Calculations on CsGdCdSe₃ [Cmcm, No. 63] with PBE+D3 yield a volume of 31 Å³ per atom. Experimentally, it has a volume of 31.48 Å³/atom (153 K, diffraction). Calculations on tetragonal FeTe with B3LYP yield a theoretical band gap of 1.6 eV. With SCAN, we obtain for β-brass (CuZn) an isotropic shear modulus of 38.8 GPa, an isotropic Young's modulus of 106 GPa, an isotropic Poisson's ratio of 0.371, an elastic constant C11 of 145 GPa, an elastic constant C12 of 133 GPa and an elastic constant C13 of 133 GPa. In the lab, CuZn (Pm-3m) shows a shear modulus of 36.9 GPa (298 K, Hill average of single-crystal elastic constants, ultrasonic), a Poisson's ratio of 0.356 (298 K, adiabatic, Hill average of single-crystal elastic constants, ultrasonic), a C11 of 129.1 GPa (experiment) and a C12 of 109.7 GPa (bcc, single crystal, ordered). In the lab, CuZn (bcc) shows a Young's modulus of 98.067 GPa (polycrystal). Calculations on NaBa₂Cu₃S₅ [C2/m, No. 12] with AM05 yield a theoretical least direct gap of 0.94 eV. With BLYP, we obtain for tetragonal ZrO₂ an electronic permittivity of 5.35. Experiment gives it an electronic permittivity of 4.9 (tetragonal, orientation average). Calculations on A-type Pr₂O₃ [P3̄m1, No. 164] with MS2 yield a formation energy of -3.4 eV per atom. In experiments on it, the formation enthalpy is -1810 kJ/mol (powder, 298 K, solution calorimetry). Calculations on calcite CaCO3 [R-3c] with r2SCAN+D3, Reuss's bound, as under hydrostatic pressure yield a bulk modulus of 81 GPa. Experimentally, it has a bulk modulus of 71 GPa (calcite). Calculations on HgCl₂ [Pnma, No. 62] with revPBE+D3 yield a volume of 27 Å³ per atom. When it is measured, the volume is 27.37 Å³/atom (diffraction). Calculations on MgCu2-type GdAl₂ with PBE+D3 yield a net magnetic moment of 2.5 μB per atom. As measured, it has a saturation moment per atom of 2.277 μB (pendulum magnetometer). Calculations on Ba3Gd2P4S16 [Pbcn] with r2SCAN0 yield a theoretical least direct gap of 4.38 eV. Calculations on Ni4B3 [Pnma] with BEEF-vdW, with its ensemble's spread yield a formation energy of -0.2 eV per atom. When it is measured, the formation enthalpy is -179.1 kJ/mol (orthorhombic, 298 K). Calculations on zinc-blende CdTe with r2SCAN0 yield a theoretical band gap of 2.4 eV. In the lab, it shows a band gap of 1.5 eV (bulk). Calculations on FeSO4 [Pnma] with PBEsol yield a spin moment of Fe of 3.28 μB. Experimentally, FeSO4 (CrVO4 type, Cmcm) has an ordered moment of 4.1 μB (for Fe). With PBE0, we obtain for K2CuGa3Se6 [C2/c] a theoretical least direct gap of 2.96 eV. With HSE06+D3, we obtain for jeppeite (K₂Ti₆O₁₃) a formation energy of -3.1 eV per atom. Calculations on alpha-NaVO₃ with optB86b-vdW yield a formation energy of -2.4 eV per atom. Experimentally, it has a formation enthalpy of -2.3868 eV/atom (298 K). Calculations on HfGeO₄ [I4₁/a, No. 88] with revPBE yield an elastic constant C33 of 268 GPa, an elastic constant C44 of 62.7 GPa and an elastic constant C66 of 95.7 GPa. Calculations on pyrite-type MnS₂ with r2SCAN+rVV10 yield a lattice constant a of 6.024 Å. In the lab, it shows a = 6.1 Å (pyrite, 294 K). With optB86b-vdW, we obtain for B2 ErAu a volume of 22 Å³ per atom. In experiments on it, the volume is 22.08 Å³/atom (diffraction). Calculations on 211 MAX phase Ta₂AlC with r2SCANh yield a bulk modulus of 209 GPa. When it is measured, the bulk modulus is 251 GPa (MAX phase). Calculations on Ba₃Ta₂Se₉ [P2₁/c, No. 14] (using the r2SCAN-rVV10 relaxed structure) with mBJ yield a theoretical least direct gap of 1.66 eV. In experiments on Ba3Ta2Se9 (P21/c), the band gap is 1.6 eV (monoclinic Ba3TM2Se9 type, powder, 298 K, UV-vis diffuse reflectance). With revTPSS, we obtain for K2Cd(CN)4 [Fd-3m] a lattice constant a of 13.054 Å. Measurements on it find a = 12.866 Å (cubic). Calculations on CdMoTeO6 [P-421m] (on the r2SCAN+rVV10 structure) with HISS yield a theoretical least direct gap of 4.93 eV. Experiment gives it a band gap of 3.59 eV (tetragonal). With PBEsol, we obtain for eta-carbide-type Ti₄Ni₂O an isotropic shear modulus of 71.1 GPa, an isotropic Young's modulus of 189 GPa, an isotropic Poisson's ratio of 0.331, an elastic constant C11 of 280 GPa, an elastic constant C12 of 140 GPa and an elastic constant C13 of 140 GPa. Experimentally, Ti4Ni2O (phase not stated) has a Young's modulus of 261.9 GPa (reaction phase in brazed joint, nanoindentation).